Compound, Symmetry, System, observed, Functional, Remark, Result
MoTaC, "P2₁2₁2, No. 18", -, -, r2SCAN, -, density 12.26 g/cm³; cohesive energy 7.49 eV/atom; states at Fermi level 0.36 per eV per atom
cesium hexachloropalladate(IV) (Cs₂PdCl₆), "Fm3̄m, No. 225", -, -, HSE06, -, calculated least direct gap 2.50 eV
Ba2Co2O5, Cc, transition: Curie, -, "r2SCAN+U fit to orders, mean field", -, mean-field Curie temperature by the fit to orders 701 K
half-Heusler MnPdSb, F-43m, -, volume = 20.16 Å³/atom (diffraction), r2SCAN, -, volume 19.9 Å³ per atom
Be₃RhMn₂, "P6₃/mmc, No. 194", -, -, r2SCAN, -, magnetic moment 0.00 μB per atom
WScN₃, "Pna2₁, No. 33", -, -, r2SCAN, -, density 8.16 g/cm³; cohesive energy 6.38 eV/atom
3R-silver nickelate, "R3̄m, No. 166", -, "AgNiO2 (2H delafossite, charge-ordered tripled cell, P6322): ordered moment = 1.552 μB (for Ni, 4 K, neutron powder diffraction)", PBE, -, largest atomic moment 0.67 μB; magnetisation 0.00 T; size of the spin polarisation at Fermi level 0.0 %; lead of parallel spins over the best other order -6 meV per magnetic atom
Ca2CuIrO6, P-1, -, -, r2SCAN, -, largest atomic moment 1.05 μB; magnetisation 0.00 T
manganese niobate (MnNb₂O₆), "C2/m, No. 12", -, -, r2SCAN+U, -, lesser of the donor's d share of the valence edge and the acceptor's d share of the conduction edge 50 %
BiY₃Se₆, "Pm, No. 6", -, -, r2SCAN+rVV10, -, formation energy -1.72 eV per atom
GaAu₃, "Cmcm, No. 63", -, -, r2SCAN, -, calculated band gap 0.00 eV
Cs2NbVBr6, P-3m1, -, -, r2SCAN+U, -, density 4.50 g/cm³; energy above competing phases 45 meV/atom
Co₆H, "C2/m, No. 12", -, -, r2SCAN, -, formation energy 0.05 eV per atom
Ti4N5, C2/m, -, -, the RPA on formation and cohesion (on PBEsol's orbitals), from hcp Ti, formation energy by the RPA -1.50 eV per atom
U₂NaO₆, "R3, No. 146", -, -, r2SCAN+U, the magnetic order is undecided, magnetic moment 0.11 μB per atom
In₈PtZr₂, "P4/mmm, No. 123", -, -, r2SCAN, -, formation energy -0.34 eV per atom
NbNaN₂, "P6₃/mmc, No. 194", -, -, r2SCAN+rVV10, -, bulk modulus 146 GPa
NiTe2, R-3m, -, "NiTe2 (melonite, P-3m1): density = 7.35 g/cm³ (specific gravity of mineral)", r2SCAN, -, density 7.09 g/cm³; energy above competing phases 14 meV/atom; cohesive energy 3.28 eV/atom; states at Fermi level 0.52 per eV per atom
iron sesquisulfide (Fe₂S₃), "C2/m, No. 12", -, -, r2SCAN, -, volume 18.4 Å³ per atom
O1-cobalt dioxide, -, element: Li, -, r2SCAN+U, -, mean voltage of filling it with Li 4.31 V; capacity on filling it with Li 274 mAh/g
Co₃YBa₂O₈, "P4/mmm, No. 123", -, -, r2SCAN, -, volume 12.5 Å³ per atom
NiGaO(PO4), C2/m, -, -, r2SCAN, -, formation energy -2.02 eV per atom
silicon dioxide (SiO₂), "Pn3̄m, No. 224", -, -, r2SCAN0, -, magnetic moment 0.00 μB per atom
Cu₂Pt₃Eu, "P6/mmm, No. 191", -, -, r2SCAN, -, volume 17.1 Å³ per atom